Computed values

Formula, Space group, Case, experimental value, Theory, Remark, Result
monoclinic Na2Ni3O5, C2/m, -, -, r2SCAN+U, -, bulk modulus 140 GPa
rhombohedral In3Te4 (0001) surface, R-3m, -, -, r2SCAN+rVV10, -, surface energy 0.15 J/m²
tetragonal LaMn2Si2, I4/mmm, -, "ordered moment = 2.74 μB (for Mn, 4.2 K, neutron powder diffraction), saturation moment per atom = 0.616 μB (ThCr2Si2 type, powder, 4.2 K, at 20 kOe, Faraday method)", DFT-r2SCAN, -, largest atomic moment 3.53 μB; magnetisation 0.00 T; size of the spin polarisation at Fermi level 0.00 %; lead of parallel spins over the best other order -127 meV per magnetic atom
tetragonal Zr3Ge, P4_2/n, "neutral point defect V(Zr), Zr-rich limit", -, DFT-r2SCAN, -, formation energy 2.70 eV
tetragonal Hf4TaOs5, P4/mmm, -, -, DFT-r2SCAN, -, volume 16.8 Å³ per atom
monoclinic AgZnGaTe3, Cm, -, -, r2SCAN+rVV10, -, "density-of-states mass of the electrons 0.11 mₑ; density-of-states mass of the holes 1.91 mₑ; electrons' least distance to the next band, among the states near their edge 1.36 eV; electron mass in the lightest direction 0.09 mₑ; electron mass in the heaviest direction 0.15 mₑ; distance from the electrons' edge to the other spin's 0.00 eV"
orthorhombic MgAl2GeN4 (010) surface, Pmn2_1, -, -, "G₀W₀@r2SCAN, with the vacuum from r2SCAN", about 0.4 eV less on a face of like energy, ionisation energy by G0W0 at the most stable face 7.09 eV; electron affinity by G0W0 at the most stable face 1.61 eV
triclinic Pb15Zr16VO48, P1, -, -, DFT-r2SCAN, the magnetic order is undecided, net magnetic moment 0.04 μB per atom
Cu8Mg4Ge4AsTe15, Cm, (210) surface, -, DFT-r2SCAN, -, surface energy 0.42 J/m²
tetragonal Ni6InTe2 (001) surface, I-4m2, sites: 2, -, "RPA, on RPBE's structures", -, adsorption energy of CO in the RPA -0.03 eV
Pb3O4, Pbam, -, -, DFT-HSE06, -, calculated least direct gap 2.57 eV
orthorhombic Ti3PdZn2, Pmmm, -, -, DFT-r2SCAN, -, density 6.85 g/cm³; energy above competing phases 26 meV/atom; cohesive energy 3.87 eV/atom; states at Fermi level 0.63 per eV per atom
tetragonal HgCdS2, P-4m2, -, -, r2SCAN+rVV10, -, binding energy of a hydrogen-like donor 5.0 meV; orbital radius of a hydrogen-like donor 96.6 Å; static permittivity that screens a point charge 14.9
orthorhombic Y2Al (101) surface, Pnma, -, -, DFT-r2SCAN, "on (101), next to Y", barrier to splitting adsorbed CH4 in r2SCAN 0.86 eV; barrier to splitting gaseous CH4 in r2SCAN 0.60 eV; transition-state energy for splitting CH4 in r2SCAN 0.60 eV
cubic InGa3As4, P-43m, -, -, DFT-r2SCAN, -, volume 24.1 Å³ per atom
monoclinic Cs2BH4, P2_1/m, -, -, r2SCAN+rVV10, -, formation energy -0.38 eV per atom
triclinic Zr15VO32, P1, -, -, DFT-r2SCAN, the magnetic order is undecided, largest atomic moment 0.80 μB; magnetisation 0.02 T; lead of parallel spins over the best other order 0.0 meV per magnetic atom
rhombohedral PbSn15S32 (10-11) surface, R-3m, -, -, DFT-r2SCAN, -, surface energy 0.37 J/m²
monoclinic Cu8Sn3WSe4S8, Cm, -, -, DFT-HSE06, -, calculated band gap 0.63 eV
triclinic Hg8Cd7TcTe8S8, P1, -, -, DFT-r2SCAN, the magnetic order is undecided, net magnetic moment 0.00 μB per atom
orthorhombic La2Zn2O5, Pnma, -, -, DFT-r2SCAN, -, electronic permittivity by r2SCAN 4.43
m-gallium telluride, -, -, -, r2SCAN+rVV10, -, energy of the cheapest swap of two unlike atoms 2.76 eV
tetragonal KZn11, I4_1/amd, -, -, DFT-r2SCAN, -, formation energy -0.07 eV per atom
tetragonal Nb3Cu2, I4/mmm, -, -, DFT-r2SCAN, -, density 8.61 g/cm³; energy above competing phases 48 meV/atom; cohesive energy 5.38 eV/atom; states at Fermi level 0.61 per eV per atom
rhombohedral UTaC2, R-3m, -, -, DFT-r2SCAN, -, density 14.21 g/cm³; energy above competing phases -78 meV/atom; cohesive energy 7.76 eV/atom; states at Fermi level 0.70 per eV per atom
pyrochlore La2Ir2O7 (111) surface, -, -, -, DFT-r2SCAN, -, surface energy 1.13 J/m²
Ga15SbTe8Se32, I-4, (110) surface, -, DFT-r2SCAN, -, surface energy 0.21 J/m²
Sc3Ga5O12, P-1, -, -, DFT-r2SCAN, -, density 4.90 g/cm³; energy above competing phases 10 meV/atom; cohesive energy 5.76 eV/atom
rhombohedral HfNbC2 (10-14) surface, R-3m, -, -, DFT-r2SCAN, "on (10−14), N next to Hf, H to C", energy of NH3's fragments side by side in r2SCAN -0.38 eV
triclinic Ca8Zn4Ge5Si3O28 (110) surface, P1, -, -, r2SCAN+rVV10, from the mean of two faces 0.4 eV apart, semilocal electron affinity 2.94 eV; semilocal ionisation energy 6.99 eV
tetragonal Cu15Mg8Ge8MoTe32, I-4, -, -, r2SCAN+rVV10, -, density 5.42 g/cm³; energy above competing phases 81 meV/atom; cohesive energy 3.32 eV/atom; states at Fermi level 0.19 per eV per atom
tetragonal NaSc3Te4, I4/mmm, -, -, r2SCAN+rVV10, -, calculated band gap 0.00 eV